With MACE-MPA-0 (machine-learned potential), we obtain for Ca₃Zr₂S₄Te₃ (I4mm) (remark: without LO-TO splitting) a top optical phonon of 402 cm⁻¹.
Calculations on SnPSe₃ (P2₁/c) with DFT-PBE yield a volume of 27.2 Å³ per atom. In the lab, it shows a volume of 25.23 Å³/atom (diffraction).
Calculations on In2Al2AsSb3 (Pmm2) (+1.6% biaxial strain in the (100) plane) with DFT-HSE06 yield a computed smallest direct gap of 0.697 eV.
Calculations on Sc₂InAl₂N₅ (R3m) with MACE-MPA-0+D3(BJ) (machine-learned potential) yield a lowest optical phonon at the zone centre (negative if imaginary) of 104.7 cm⁻¹.
Calculations on cesium hexafluorobromate(V) (R3̄) (-2.25% uniaxial strain along [0001], other dimensions held) with PBE0@PBE yield a computed smallest direct gap of 6.135 eV.
With HSE06@PBE, we obtain for open-framework elemental silicon (Si24) (Cmcm) (-1.2% uniaxial strain along [010]) a computed smallest direct gap of 1.080 eV. In experiments on unstrained Si (Cmcm), the smallest direct gap is 1.51 eV (single crystal, optical absorption).
With r2SCAN+rVV10, we obtain for 1T-titanium(IV) telluride a volume of 27.4 Å³ per atom. When it is measured, the volume is 26.76 Å³/atom (diffraction).
With DFT-PBEsol, we obtain for TlGaAlP₃ (Imm2) a hole mass (harmonic mean over directions) of 0.172 m_e.
Calculations on Li₄NbCu₃O₈ (C2/m) (+4.5% biaxial strain in the (001) plane) with DFT-PBEsol yield a volume of 10.0 Å³ per atom.
With SevenNet-0 (machine-learned potential), we obtain for MnPtPdNi₅ (Pmmm) an energy of formation of -0.02 eV per atom.
With DFT-PBEsol, we obtain for 8H-zinc monosulfide (P6₃mc) (+2% biaxial strain in the (0001) plane) a strain normal to the (0001) plane of -1.259 %.
With DFT-r2SCAN, we obtain for MnAu2 (I4/mmm) a volume of 16.8 Å³ per atom.
Calculations on WMoN2 (P-3m1) with DFT-PBE yield a lattice constant a of 2.856 Å, a lattice constant c of 5.754 Å, a density of 12.57 g/cm³, a mean distance to the nearest neighbour of 2.186 Å, a shortest distance from W to its first shell of neighbours of 2.183 Å and a longest distance from W to its first shell of neighbours of 2.183 Å.
Calculations on GeSiO4 (P21/c) with HSE06@PBE yield a computed smallest direct gap of 4.963 eV.
Calculations on Co2GeSi (P4/mmm) (on the lattice of Ru2GeSi) with SCAN yield a net moment of 0.46 μB per atom.
Calculations on ordered Ge₀.₂Si₀.₈C (P3m1) (on the lattice of SnSi4C5) with GFN1-xTB (tight binding) yield a bulk modulus of 184 GPa.